We ran HSE on LiNaSO4 (space group I-4) (remark: without LO-TO splitting) and found that its top zone-centre optical mode is 1124 cm⁻¹.
We ran MACE-MPA-0 (machine-learned potential) on Sc4S (space group R-3m) (P = 2 GPa) (remark: without LO-TO splitting) and found that its top zone-centre optical mode is 338 cm⁻¹.
When Ge3Sn6C (space group R3m) (at 3 GPa) is calculated with PET-OMAD-S (machine-learned potential) (remark: without LO-TO splitting), the top zone-centre optical mode is 532 cm⁻¹.
When Pd2AgZn (space group P4/mmm) is calculated with LDA (remark: without LO-TO splitting), the top zone-centre optical mode is 237 cm⁻¹.
We ran LC-ωPBE+SOC on bixbyite-type alumina (remark: without LO-TO splitting) and found that its top zone-centre optical mode is 835 cm⁻¹. As measured, Al2O3 (corundum, R-3c) has a highest zone-centre phonon of 751 cm⁻¹ (ceramic, Raman backscattering).
We ran r²SCAN+D3(BJ) on NiS2 (space group P-3m1) (remark: without LO-TO splitting) and found that its top zone-centre optical mode is 365 cm⁻¹. As measured, NiS2 (Pa-3) has a highest zone-centre phonon of 490 cm⁻¹ (Raman).
When LaCuSe2 (space group R-3m) is calculated with rev-vdW-DF2 (remark: without LO-TO splitting), the top zone-centre optical mode is 299 cm⁻¹.
We ran SevenNet-0 (machine-learned potential) on SrCaAlGa (space group F-43m) (remark: without LO-TO splitting) and found that its top zone-centre optical mode is 160 cm⁻¹.
When Ir4P4TeSe3 (space group R3) is calculated with PET-OMAD-S (machine-learned potential) (remark: without LO-TO splitting), the top zone-centre optical mode is 405 cm⁻¹.
We ran GGA-PBEsol on Mg3HgZn4Se8 (space group P3m1) (remark: without LO-TO splitting) and found that its top zone-centre optical mode is 323 cm⁻¹.
We ran Vashishta (force field) on zinc-blende InP (space group F-43m) (-1% biaxial strain in the (110) plane) (remark: without LO-TO splitting) and found that its top zone-centre optical mode is 331 cm⁻¹. In experiments on unstrained InP (zinc blende, F-43m), the highest zone-centre phonon is 305 cm⁻¹ (single crystal, 300 K, Raman scattering).
We ran r²SCAN on Ca3Sn2O7 (space group Cmmm) (remark: without LO-TO splitting) and found that its top zone-centre optical mode is 866 cm⁻¹.
We ran GGA-PBEsol on Nb2Ta (space group C2/m) (+1.5% uniaxial strain along [100]) (remark: doubtful: it relaxed to a cell whose proportions differ from the given one's by over 8%; without LO-TO splitting) and found that its top zone-centre optical mode is 195 cm⁻¹.
We ran r²SCAN on FrAgF5 (space group C2/m) ((010) plane strained biaxially by +2%) (remark: without LO-TO splitting) and found that its top zone-centre optical mode is 600 cm⁻¹.
When ThSi2-type yttrium disilicide (+1.5% (001) biaxial strain, out-of-plane dimension fixed) is calculated with PET-OMat-S (machine-learned potential) (remark: without LO-TO splitting), the top zone-centre optical mode is 369 cm⁻¹.
When ZrRh2Ni (space group P4/mmm) is calculated with SevenNet-l3i5 (machine-learned potential) (remark: without LO-TO splitting), the top zone-centre optical mode is 242 cm⁻¹.